Task: estimate the PET-OMat-S (machine-learned potential) result for TiFe<sub>2</sub>BaO<sub>6</sub> in R3, no. 146 (uniaxial strain ∥ [0001]: +2%).
Answer: mean atomic volume 12.5 Å3/atom

Q: What does DFT-PBE give for AgCaGe in P-62m, no. 189 (+1.5% isotropic strain within the (0001) plane)?
A: The mean atomic volume is 22.3 Å3/atom.

Q: What does CHGNet 0.3.0 (machine-learned potential) give for MgLa2TiO6 in P21/c (-0.8% uniaxial strain along [100])?
A: The mean atomic volume is 12.5 Å3/atom.
In the lab, unstrained MgLa2TiO6 (P21/c) shows a volume of 12.10 Å³/atom (diffraction).

Q: What does PBE+D3(BJ) give for TiHf<sub>2</sub>S<sub>6</sub> in P-3m1, no. 164 (+1.6% isotropic strain within the (0001) plane)?
A: The mean atomic volume is 20.9 Å3/atom.

Q: What does PET-OMat-S (machine-learned potential) give for NiCoGeSi in Pmc2<sub>1</sub>, no. 26 (uniaxial strain ∥ [010]: +0.75%)?
A: The mean atomic volume is 12.7 Å3/atom.

Q: What does SevenNet-0 (machine-learned potential) give for W<sub>2</sub>GeSiO<sub>8</sub> in C2/m, no. 12?
A: The mean atomic volume is 10.5 Å3/atom.

Q: What does MACE-MPA-0 (machine-learned potential) give for stannite Cu2MnSnS4 in I-42m (+1.5% uniaxial strain along [100])?
A: The mean atomic volume is 20.6 Å3/atom.

Q: What does DFT-PBEsol give for rammelsbergite (NiAs2) in Pnnm (+1.6% biaxial strain in the (001) plane)?
A: The mean atomic volume is 16.2 Å3/atom.
When unstrained NiAs2 (Pnnm) is measured, the volume is 16.29 Å³/atom (diffraction).

Task: estimate the MACE-MPA-0+D3(BJ) (machine-learned potential) result for SnAg<sub>2</sub>BaSe<sub>4</sub> in I222, no. 23 (uniaxial strain ∥ [001]: -1.5%).
Answer: mean atomic volume 26.9 Å3/atom
Measurements on unstrained SnAg2BaSe4 (I222) find a volume of 27.81 Å³/atom (298 K, diffraction).

Task: estimate the DFT-PBEsol result for SnSiO4 in Pc (+2% biaxial strain in the (001) plane).
Answer: mean atomic volume 15.6 Å3/atom

Q: What does DFT-r2SCAN give for dhcp La in P6<sub>3</sub>/mmc, no. 194 (starting from the P63/mmc structure)?
A: The mean atomic volume is 37.4 Å3/atom.
Experiment gives it a volume of 37.42 Å³/atom (diffraction).

Q: What does vdW-DF-C09 give for RhRe in P4/mmm, no. 123 (uniaxial strain ∥ [110]: -1%)?
A: The mean atomic volume is 14.0 Å3/atom.